Calculated properties

Calculations on wurtzite CdSe (P63mc) with r²SCAN yield a calculated direct band gap of 1.129 eV. When it is measured, the band gap is 1.74 eV (α, 298 K). With HSE, we obtain for ordered Al0.2Sc0.8N (R-3m) (biaxial ε_∥ = +2%, (0001) plane) a calculated direct band gap of 2.521 eV. Calculations on HfZrTi2O8 (C222) (under uniaxial strain of +1.5% in the [010] direction) with r²SCAN yield a calculated direct band gap of 2.707 eV. With GGA-PBE, we obtain for a 2D form of GeBi2Te4 (strained +1% along both in-plane axes) a calculated direct band gap of 0.523 eV. Calculations on ZnAl2ZrN4 (Pm) with GW (G0W0 from PBE) yield a calculated direct band gap of 3.618 eV. With HSE06@PBE, we obtain for Sn2S3O12 (R-3) a calculated direct band gap of 4.240 eV. With mBJ, we obtain for Ga2AlN3 (P3m1) a calculated direct band gap of 3.232 eV. As measured, Ga2AlN3 (alloy, P63mc) has a band gap of 4.09 eV (film, photoluminescence peak). With GW (G0W0 from PBE), we obtain for lead titanate (Pm-3m) (keeping the PbHfO3 lattice) a calculated direct band gap of 2.677 eV. Calculations on ordered Ga0.75In0.25N (P-43m) with HSE06@PBE yield a calculated direct band gap of 2.134 eV. In the lab, Ga0.75In0.25N (alloy, wurtzite, P63mc) shows a band gap of 2.71 eV (film, spectroscopic ellipsometry). Calculations on Cd2MgWO6 (I4/m) (keeping the Sr2MgWO6 lattice) with LDA+U yield a calculated direct band gap of 1.558 eV. Calculations on cobalt(II) fluoride (P4_2/mnm) with HSE yield a calculated direct band gap of 5.042 eV and a largest local spin magnetic moment μ_spin of 2.768 Bohr magnetons. Measurements on it find an ordered moment of 2.57 μB (for Co, at a low temperature). With HSE06@PBE, we obtain for wurtzite BeS (P63mc) a calculated direct band gap of 6.220 eV. Calculations on WMo3S6Se2 (Cm) (pressurized to 1.5 GPa) with PBE+D3(BJ) yield a calculated direct band gap of 1.349 eV. With HSE06@PBE, we obtain for SnSiO4 (Cmmm) (-3% biaxial strain in the (100) plane) a calculated direct band gap of 4.543 eV. Calculations on ordered Si0.5Ge0.5 (P3m1) (under uniaxial strain of -2% in the [0001] direction) with GGA-PBEsol yield a calculated direct band gap of 0.606 eV. Calculations on Rb2TaNbO6 (Fm-3m) with HSE06@PBE yield a calculated direct band gap of 3.566 eV. Calculations on β-gallium nitride (pressurized to 3 GPa) with B3LYP yield a calculated direct band gap of 3.317 eV. Measurements on GaN (zincblende, F-43m) at ambient pressure find a band gap of 3.3 eV (0 K, direct). Calculations on LiBiTeO6 (Imma) (biaxial ε_∥ = +1.5%, (001) plane) with GGA-PBEsol yield a calculated direct band gap of 0.320 eV. Calculations on ordered Ge0.2Si0.8C (P3m1) with GGA-PBEsol yield a calculated direct band gap of 2.769 eV. Calculations on GaAlAsSb (R3m) (+2% biaxial strain in the (10-10) plane, other dimensions held) with HSE06@PBE yield a calculated direct band gap of 0.733 eV. Calculations on 1T-tin disulfide (biaxial ε_∥ = -1.2%, (0001) plane) with GW (G0W0 from PBE) yield a calculated direct band gap of 2.686 eV. Measurements on unstrained SnS2 (P-3m1) find a smallest direct gap of 2.88 eV (optical measurement). With r²SCAN0, we obtain for Al3PAs2 (Imm2) (on the lattice of Ga3PAs2) a calculated direct band gap of 3.143 eV. Calculations on zinc silicon nitride (P3m1) (pressurized to 3 GPa) with GGA-PBE yield a calculated direct band gap of 0.696 eV. Calculations on Ba2TiSnO6 (Pmm2) with GW (G0W0 from PBEsol) yield a calculated direct band gap of 3.672 eV. With GGA-PBE, we obtain for AgLiClBr (P3m1) a calculated direct band gap of 2.091 eV. Calculations on YScTa2O8 (C2) ([100]–[010] shear strain: +2.25%) with DFT-LDA yield a calculated direct band gap of 3.804 eV. With GW (G0W0 from PBE), we obtain for wurtzite gallium phosphide (biaxial ε_∥ = -0.5%, (0001) plane) a calculated direct band gap of 2.107 eV. Experiment gives GaP (P63mc) a band gap of 2.19 eV (nanostructure, film, 10 K, photoluminescence excitation). Calculations on SnGeSi2O8 (Pmmm) (+2.4% uniaxial strain along [010], other dimensions held) with HSE06@PBE yield a calculated direct band gap of 4.032 eV. With HSE, we obtain for AgSbTi2O6 (R3) a calculated direct band gap of 3.893 eV. With HSE06@PBE, we obtain for Ga4TeSeS2 (P3m1) a calculated direct band gap of 0.942 eV. With HSE06@PBE, we obtain for Sb2Ga2PAs3 (Pm) a calculated direct band gap of 1.341 eV. Calculations on YGaP2 (P3m1) with PBE0@PBE yield a calculated direct band gap of 2.424 eV.